Calculated properties

Compound; Space group; Case; Functional; Remark; Result; lab value
Al2ScInN4; R3m; -; PBEsol; -; theoretical E_gap 1.50 eV; -
Ruddlesden-Popper HfSr2O4; No. 139; at 4 GPa; LDA; -; "GH 86.88 GPa; Young's modulus (Voigt–Reuss–Hill average) 221.6 GPa; C11 353.6 GPa; C12 58.39 GPa; C13 88.62 GPa"; -
PbSn2Y; No. 123; -; LDA; -; E_f -0.45 eV/atom; -
Nb2Cr2CN; P4mm; -1.5% uniaxial strain along [100]; PET-OMat-S (machine-learned potential); -; average volume per atom 11.5 Å^3/atom; -
ordered Ge0.125Si0.875; No. 8; -; AM05; -; theoretical minimum direct band gap 0.613 eV; -
InGa3O6; Cm; +2% biaxial strain in the (010) plane; LDA; -; theoretical minimum direct band gap 1.618 eV; In0.5Ga1.5O3 (alloy, monoclinic beta-Ga2O3 type (dominant), C2/m): band gap 4.55 eV (film)
VPtNi; Pmmm; +1.5% biaxial strain in the (001) plane; r2SCAN; -; N(E) within ~0.2 eV of EF 0.798 states/eV per atom; -
tetragonal SrHfO3; I4/mcm; -; SevenNet-0 (machine-learned potential); -; average volume per atom 13.9 Å^3/atom; -
Ni4TbSi; No. 65; -0.5% equibiaxial strain in (001); PBE; -; average volume per atom 13.6 Å^3/atom; -
B2 NiBe; -; -; revTPSS; without LO-TO splitting; highest phonon wavenumber at q = 0 (without LO–TO splitting) 517 cm^-1; -
PtCo2Fe; No. 8; +1.5% uniaxial strain parallel to [001]; SevenNet-l3i5 (machine-learned potential); -; "total energy per atom referenced to zero strain 2.338 meV per atom; applied uniaxial stress (σ > 0 for tension) 3.998 GPa"; -
TaPbGe2; No. 25; -; PBEsol; doubtful; N(E) within ~0.2 eV of EF 0.405 states/eV per atom; -
wurtzite indium antimonide; No. 186; -; PBE+D3(BJ); without LO-TO splitting; highest phonon wavenumber at q = 0 (without LO–TO splitting) 176 cm^-1; InSb (F-43m): highest zone-centre phonon 184.8 cm⁻¹
BiSi3; No. 229; -; r2SCAN; -; theoretical E_gap 0.00 eV; -
TaSi3C2Ge2; No. 156; -; PET-MAD-S 1.6 (machine-learned potential); without LO-TO splitting; highest phonon wavenumber at q = 0 (without LO–TO splitting) 737 cm^-1; -
ordered InP0.25As0.75; No. 65; -; SevenNet-l3i5 (machine-learned potential); -; "GH 24.95 GPa; Young's modulus (Voigt–Reuss–Hill average) 65.87 GPa"; -